First-principles data

Cs4RbF5 [I4/m] | DFT-HSE06 | calculated VBM–CBM gap 7.26 eV
rock-salt CuCl | DFT-HSE06 | calculated VBM–CBM gap 2.33 eV [experiment: CuCl (F-43m): band gap 3.39 eV (2 K)]
LaY$_{2}$Ag$_{2}$ [Cmcm] | DFT-r2SCAN | calculated VBM–CBM gap 0.00 eV
Co$_{3}$CrN$_{4}$ [I$\bar{4}$2m] | DFT-r2SCAN | calculated VBM–CBM gap 0.00 eV
SrPtCuGa$_{5}$ [Imm2] | DFT-r2SCAN | calculated VBM–CBM gap 0.00 eV
Ca$_{6}$AgIn$_{2}$ [P$\bar{3}$m1] | DFT-r2SCAN | calculated VBM–CBM gap 0.00 eV
RbAgTe [P6$_{3}$/mmc] | DFT-HSE06 | calculated VBM–CBM gap 1.39 eV
CeRhPb [P$\bar{6}$2m] | DFT-r2SCAN | calculated VBM–CBM gap 0.00 eV
C$_{10}$H$_{16}$BrN$_{2}$S$_{4}$Sb [P$\bar{1}$] | DFT-HSE06 | calculated VBM–CBM gap 3.54 eV
TaO(PO$_{4}$) [Cc] | DFT-HSE06 | calculated VBM–CBM gap 5.30 eV
Rb$_{3}$Na$_{2}$PuF$_{9}$ [P$\bar{3}$m1] | DFT-HSE06 | calculated VBM–CBM gap 3.86 eV
Co3OF5 [Pmn21] | DFT-HSE06 | calculated VBM–CBM gap 2.67 eV
Ba$_{2}$CuSb$_{3}$ [Fmmm] | r2SCAN+rVV10 | calculated VBM–CBM gap 0.00 eV
VFe$_{2}$Pt$_{2}$ [C2/m] | DFT-r2SCAN | calculated VBM–CBM gap 0.00 eV
Ca2LaO6Ru [P21/c] | DFT-HSE06 | calculated VBM–CBM gap 2.86 eV
Ca$_{2}$Pd$_{4}$InSn [P$\bar{3}$m1] | DFT-r2SCAN | calculated VBM–CBM gap 0.00 eV